When Na3BO3 (space group Cc, monoclinic) is calculated with a learned potential, on a structure that the potential relaxed and DFT didn't, the equilibrium volume V_0 from ML force field relaxation only (no DFT relaxation) is 11.95 Å³ per atom, the MLIP formation energy (MLIP-relaxed structure, no DFT relaxation) is -2.183 eV per atom and the ML-potential decomposition energy (negative if stable, structure relaxed by the potential and not by DFT) is 47 meV per atom. Experiment gives Na3BO3 (P21/c) a volume of 12.18 Å³/atom (diffraction).
We ran a learned potential, on a structure that the potential relaxed and DFT didn't on AlLaBaO4 (space group Cmcm, orthorhombic) and found that its equilibrium volume V_0 from ML force field relaxation only (no DFT relaxation) is 13.41 Å³ per atom, its MLIP formation energy (MLIP-relaxed structure, no DFT relaxation) is -3.462 eV per atom and its ML-potential decomposition energy (negative if stable, structure relaxed by the potential and not by DFT) is 78 meV per atom.
We ran a learned potential, on a structure that the potential relaxed and DFT didn't on Li4SbO5 (space group P-1, triclinic) and found that its equilibrium volume V_0 from ML force field relaxation only (no DFT relaxation) is 9.07 Å³ per atom, its MLIP formation energy (MLIP-relaxed structure, no DFT relaxation) is -1.951 eV per atom and its ML-potential decomposition energy (negative if stable, structure relaxed by the potential and not by DFT) is 79 meV per atom.
We ran a learned potential, on a structure that the potential relaxed and DFT didn't on Ga2Li3BH12 (space group C2, monoclinic) and found that its equilibrium volume V_0 from ML force field relaxation only (no DFT relaxation) is 10.55 Å³ per atom, its MLIP formation energy (MLIP-relaxed structure, no DFT relaxation) is -0.199 eV per atom and its ML-potential decomposition energy (negative if stable, structure relaxed by the potential and not by DFT) is 35 meV per atom.
We ran a learned potential, on a structure that the potential relaxed and DFT didn't on Ta5In3Lu2O20 (space group P2/c, monoclinic) and found that its equilibrium volume V_0 from ML force field relaxation only (no DFT relaxation) is 12.08 Å³ per atom, its MLIP formation energy (MLIP-relaxed structure, no DFT relaxation) is -3.029 eV per atom and its ML-potential decomposition energy (negative if stable, structure relaxed by the potential and not by DFT) is 9 meV per atom.
When CrCa4SiN6 (space group Cm, monoclinic) is calculated with a learned potential, on a structure that the potential relaxed and DFT didn't, the equilibrium volume V_0 from ML force field relaxation only (no DFT relaxation) is 14.74 Å³ per atom, the MLIP formation energy (MLIP-relaxed structure, no DFT relaxation) is -0.939 eV per atom and the ML-potential decomposition energy (negative if stable, structure relaxed by the potential and not by DFT) is 171 meV per atom.
We ran a learned potential, on a structure that the potential relaxed and DFT didn't on Al3Pt (space group I-4, tetragonal) and found that its equilibrium volume V_0 from ML force field relaxation only (no DFT relaxation) is 15.92 Å³ per atom, its MLIP formation energy (MLIP-relaxed structure, no DFT relaxation) is -0.634 eV per atom and its ML-potential decomposition energy (negative if stable, structure relaxed by the potential and not by DFT) is 79 meV per atom.
We ran a learned potential, on a structure that the potential relaxed and DFT didn't on Li8Sb2O9 (space group P-1) and found that its equilibrium volume V_0 from ML force field relaxation only (no DFT relaxation) is 9.55 Å³ per atom, its MLIP formation energy (MLIP-relaxed structure, no DFT relaxation) is -2.120 eV per atom and its ML-potential decomposition energy (negative if stable, structure relaxed by the potential and not by DFT) is 14 meV per atom.
We ran a learned potential, on a structure that the potential relaxed and DFT didn't on Li3AlGeO5 (space group Cm) and found that its equilibrium volume V_0 from ML force field relaxation only (no DFT relaxation) is 7.97 Å³ per atom, its MLIP formation energy (MLIP-relaxed structure, no DFT relaxation) is -2.573 eV per atom and its ML-potential decomposition energy (negative if stable, structure relaxed by the potential and not by DFT) is 44 meV per atom.
When Cu2CO3Br2 (space group P2/c, monoclinic) is calculated with a learned potential, on a structure that the potential relaxed and DFT didn't, the equilibrium volume V_0 from ML force field relaxation only (no DFT relaxation) is 15.54 Å³ per atom, the MLIP formation energy (MLIP-relaxed structure, no DFT relaxation) is -0.855 eV per atom and the ML-potential decomposition energy (negative if stable, structure relaxed by the potential and not by DFT) is 55 meV per atom.
When Li3Fe2Ga4 (space group P-3m1) is calculated with a learned potential, on a structure that the potential relaxed and DFT didn't, the equilibrium volume V_0 from ML force field relaxation only (no DFT relaxation) is 13.56 Å³ per atom, the MLIP formation energy (MLIP-relaxed structure, no DFT relaxation) is -0.155 eV per atom and the ML-potential decomposition energy (negative if stable, structure relaxed by the potential and not by DFT) is 121 meV per atom.
When Ti5As6 (space group P2/m) is calculated with a learned potential, on a structure that the potential relaxed and DFT didn't, the equilibrium volume V_0 from ML force field relaxation only (no DFT relaxation) is 18.27 Å³ per atom, the MLIP formation energy (MLIP-relaxed structure, no DFT relaxation) is -0.816 eV per atom and the ML-potential decomposition energy (negative if stable, structure relaxed by the potential and not by DFT) is 86 meV per atom.
When Li5O2F (space group P3m1, trigonal) is calculated with a learned potential, on a structure that the potential relaxed and DFT didn't, the equilibrium volume V_0 from ML force field relaxation only (no DFT relaxation) is 8.57 Å³ per atom, the MLIP formation energy (MLIP-relaxed structure, no DFT relaxation) is -2.329 eV per atom and the ML-potential decomposition energy (negative if stable, structure relaxed by the potential and not by DFT) is 45 meV per atom.
When Mn2SO5 (space group I41/amd, tetragonal) is calculated with a learned potential, on a structure that the potential relaxed and DFT didn't, the equilibrium volume V_0 from ML force field relaxation only (no DFT relaxation) is 12.16 Å³ per atom, the MLIP formation energy (MLIP-relaxed structure, no DFT relaxation) is -1.888 eV per atom and the ML-potential decomposition energy (negative if stable, structure relaxed by the potential and not by DFT) is 51 meV per atom.
We ran a learned potential, on a structure that the potential relaxed and DFT didn't on FeBaP (space group P4/nmm, tetragonal) and found that its equilibrium volume V_0 from ML force field relaxation only (no DFT relaxation) is 24.17 Å³ per atom, its MLIP formation energy (MLIP-relaxed structure, no DFT relaxation) is -0.750 eV per atom and its ML-potential decomposition energy (negative if stable, structure relaxed by the potential and not by DFT) is 97 meV per atom.
We ran a learned potential, on a structure that the potential relaxed and DFT didn't on Li4Ba3Ge2N6 (space group C2/m) and found that its equilibrium volume V_0 from ML force field relaxation only (no DFT relaxation) is 14.58 Å³ per atom, its MLIP formation energy (MLIP-relaxed structure, no DFT relaxation) is -0.547 eV per atom and its ML-potential decomposition energy (negative if stable, structure relaxed by the potential and not by DFT) is 102 meV per atom.